Computed values

r2SCAN+U run on Cu6CrO8 (space group Fm-3m) finished: wavenumber of the strongest IR band = 448 1/cm, band strength A of the most intense infrared absorption = 3916 km/mol per formula unit, ΣI_IR/V (all modes) = 41.53 km/mol per Å³, fraction of the total IR intensity in the strongest line = 51 %, maximum zone-center phonon frequency without the nonanalytic correction = 631 1/cm
r2SCAN run on Sr10MnRu4O20 (space group I4/m) finished: ρ = 5.72 g/cm^3, decomposition energy (negative if stable) = 4 meV/atom, crystal binding energy relative to isolated atoms = 5.38 eV/atom
r2SCAN run on KInTe2 (space group I4/mcm) finished: average volume per atom = 35.2 Å3/atom [experiment: volume = 33.78 Å³/atom (296 K, diffraction)]
r2SCAN run on Na4PbO4 (space group Cmcm) finished: modulus of elasticity in shear = 21 GPa, Young's modulus = 56 GPa
HSE06 run on Th3N4 (space group R-3m) finished: computed energy band gap = 2.39 eV [experiment: band gap = 1.7 eV]
r2SCAN+U run on Ca4MnTiO8 (space group P-1) finished: ρ = 3.88 g/cm^3, decomposition energy (negative if stable) = 6 meV/atom
r2SCAN run on ErMgTl (space group P-62m), (30-31) surface finished: vacuum work function = 3.80 eV
HSE06 run on MgZnTi2O6 (space group R3) finished: computed direct gap Eg^dir = 5.04 eV
r2SCAN, for the best-conducting or the mean polarisation run on Tb4GeTe3 (space group Cmmm) (remark: above a zero of ε1 at 1.32 eV that is too damped to count) finished: lowest plasmon energy ħω_p (highest-conductivity or averaged polarization) = 16.03 eV
DD-r2SCANH with spin-orbit coupling run on BaGa2SiS6 (space group P1) finished: computed energy band gap = 4.44 eV [experiment: BaGa2SiS6 (trigonal, R3): band gap = 3.75 eV]
HSE06 run on GdTiTaO6 (space group P312) finished: computed energy band gap = 5.15 eV
r2SCAN run on Ru3Si (space group P4/mmm) finished: ρ = 10.59 g/cm^3, decomposition energy (negative if stable) = 76 meV/atom, crystal binding energy relative to isolated atoms = 6.14 eV/atom, N(EF) = 0.61 per eV per atom
r2SCAN run on Ca2Ti3O8 (space group C2/m) (remark: without LO-TO splitting) finished: highest optical phonon frequency at Γ = 698 1/cm
r2SCAN run on PrY3Zn2 (space group P21/m) (remark: 4f moments left out) finished: total magnetic moment per atom = 0.00 μB/atom
r2SCAN+U run on Mg2MnF6 (space group P42/mnm) finished: formation energy = -3.54 eV/atom
r2SCAN run on Cr3Rh7 (space group C2/m), (401) surface finished: surface energy per unit area = 2.58 J/m²
Boltzmann equation in the hybrid HSE06 run on pyrochlore Nd2Hf2O7 finished: mean relative phonon linewidth at room temperature (HSE06) = 10.5 %
Eliashberg theory (on r2SCAN's linear response, with PBEsol's spin-orbit correction) run on Lu4HfN4 (space group I4/m) finished: electron–phonon coupling constant times mean square phonon energy (r2SCAN, including any spin–orbit correction) = 545 meV², ω_log = 27.3 meV
Boltzmann equation in r2SCAN+rVV10 run on In2Te2S (space group Imm2) finished: proportion of κL due to wave-like phonon tunnelling at room temperature (Boltzmann equation, r2SCAN) = 1.51 %, r2SCAN Boltzmann-transport lattice thermal conductivity anisotropy (highest/lowest direction) at room temperature = 2.57, lowest directional κL at room temperature (r2SCAN, phonon BTE) = 1.72 W/(m·K), average phonon linewidth-to-frequency ratio at room temperature from the Boltzmann transport equation with r2SCAN = 2.03 %, lattice thermal conductivity (κxx + κyy + κzz)/3 at room temperature (r2SCAN, BTE) = 2.93 W/(m·K)
r2SCAN run on Fe2Co3Ga (space group P-62m) finished: compression modulus = 176 GPa
an independent-particle absorption spectrum (r2SCAN+rVV10, shifted to HSE06's gap) run on BaTi2O5 (space group C2), gap: HSE06, wavelength: 589, thickness: 500 finished: computed absorption onset relative to the band gap = 0.76 eV, refractive index n (λ = 589 nm) = 2.23, optical birefringence at 589 nm = 0.010
r2SCAN run on Mn5Fe3 (space group Cmmm) finished: modulus of elasticity in shear = 66 GPa, Young's modulus = 168 GPa
r2SCAN run on HfGeO4 (space group I41/a) finished: high-frequency dielectric constant ε∞ (r2SCAN) = 4.34
r2SCAN run on Al6C3N2 (space group R-3m) finished: ρ = 3.04 g/cm^3, decomposition energy (negative if stable) = 101 meV/atom, crystal binding energy relative to isolated atoms = 5.54 eV/atom [experiment: density = 3.076 g/cm³ (X-ray density, X-ray diffraction)]